{"formula": "Ba3Sc2F12", "sg": "No. 71", "xc": "r2SCAN meta-GGA", "calculated VBM–CBM gap [eV]": 6.69}
{"formula": "YInTe3", "sg": "Ama2", "xc": "HSE06 hybrid DFT", "calculated VBM–CBM gap [eV]": 1.43}
{"formula": "calcite-type GaBO3", "xc": "DD-RSH-CAM with spin-orbit coupling", "calculated VBM–CBM gap [eV]": 7.99}
{"formula": "Zn4B6O13", "sg": "No. 217", "xc": "DD-RSH-CAM with spin-orbit coupling", "calculated VBM–CBM gap [eV]": 7.63, "experiment": "band gap = 5.71 eV (UV cutoff edge in transmission)"}
{"formula": "ZrNF", "sg": "No. 14", "xc": "evGW0", "calculated VBM–CBM gap [eV]": 3.68}
{"formula": "BaSi7P10", "sg": "No. 1", "xc": "DD-RSH-CAM with spin-orbit coupling", "calculated VBM–CBM gap [eV]": 1.33}
{"formula": "orthorhombic Sr2Ge", "xc": "G0W0 with spin-orbit coupling", "calculated VBM–CBM gap [eV]": 0.95}
{"formula": "BaSi4O9", "sg": "P321", "xc": "r2SCAN meta-GGA", "calculated VBM–CBM gap [eV]": 5.32}
{"formula": "CuGeAsS", "sg": "No. 160", "xc": "HSE06 hybrid DFT", "calculated VBM–CBM gap [eV]": 0.45}
{"formula": "CaZn10Al2", "sg": "No. 69", "xc": "r2SCAN meta-GGA", "calculated VBM–CBM gap [eV]": 0.00}
{"formula": "Ir3Ge5", "sg": "No. 14", "xc": "HSE06 hybrid DFT", "calculated VBM–CBM gap [eV]": 0.84}
{"formula": "alpha-Ga2O3", "sg": "No. 167", "xc": "DD-r2SCANH with spin-orbit coupling", "calculated VBM–CBM gap [eV]": 5.84, "experiment": "band gap = 5.1 eV (α, corundum)"}
{"formula": "Tm3Sb5O12", "sg": "I-43m", "xc": "DD-r2SCANH", "remark": "4f levels left out", "calculated VBM–CBM gap [eV]": 4.97}
{"formula": "cubic Na2WO4", "xc": "DD-r2SCANH with spin-orbit coupling", "calculated VBM–CBM gap [eV]": 8.88}
{"formula": "Ba3SnN", "sg": "No. 194", "xc": "HSE06 hybrid DFT", "calculated VBM–CBM gap [eV]": 0.00}
{"formula": "Pt2Te2Se", "sg": "R-3m", "xc": "HSE06 hybrid DFT", "calculated VBM–CBM gap [eV]": 0.00}
{"formula": "ordered CaZr0.5Ti0.5GeO5", "sg": "No. 2", "xc": "HSE06 hybrid DFT", "calculated VBM–CBM gap [eV]": 4.99}
{"formula": "Nd2(CN2)3", "sg": "C2/m", "xc": "HSE06 hybrid DFT", "remark": "4f levels left out", "calculated VBM–CBM gap [eV]": 3.57}
{"formula": "NaMnCl4", "sg": "C2/c", "xc": "HSE06 hybrid DFT", "calculated VBM–CBM gap [eV]": 2.62}
{"formula": "double perovskite Sr2InTaO6", "xc": "r2SCAN meta-GGA", "calculated VBM–CBM gap [eV]": 4.78, "experiment": "band gap = 3.84 eV (powder, diffuse reflectance)"}
{"formula": "AlSiCN", "sg": "Pmn21", "xc": "DD-RSH-CAM", "calculated VBM–CBM gap [eV]": 4.51}
{"formula": "KCu3P3O8F6", "sg": "No. 15", "xc": "r2SCAN+U+rVV10", "calculated VBM–CBM gap [eV]": 2.54}
{"formula": "AgMg2F5", "sg": "No. 63", "xc": "r2SCAN meta-GGA", "calculated VBM–CBM gap [eV]": 2.82}
{"formula": "MgP4O6Cl10", "sg": "No. 2", "xc": "HSE06 hybrid DFT", "calculated VBM–CBM gap [eV]": 5.49}
{"formula": "TaNi4Al3", "sg": "No. 166", "xc": "r2SCAN meta-GGA", "calculated VBM–CBM gap [eV]": 0.00}
{"formula": "Sc2Zr2O7", "sg": "C2/m", "xc": "HSE06 hybrid DFT", "calculated VBM–CBM gap [eV]": 5.95}
{"formula": "KSbB2O6", "sg": "Cc", "xc": "HSE06 hybrid DFT", "calculated VBM–CBM gap [eV]": 5.02}
{"formula": "NdAgO2", "sg": "No. 166", "xc": "r2SCAN meta-GGA", "remark": "4f levels left out", "calculated VBM–CBM gap [eV]": 3.01}
{"formula": "Tb(CN2)F", "sg": "No. 63", "xc": "HSE06 hybrid DFT", "remark": "4f levels left out", "calculated VBM–CBM gap [eV]": 4.06}
{"formula": "In5SnSb3Te", "sg": "No. 1", "xc": "r2SCAN meta-GGA", "calculated VBM–CBM gap [eV]": 0.00}
{"formula": "L21 YPd2In", "xc": "r2SCAN meta-GGA", "calculated VBM–CBM gap [eV]": 0.00}
{"formula": "BaAs3", "sg": "C2/m", "xc": "r2SCAN meta-GGA", "calculated VBM–CBM gap [eV]": 0.00}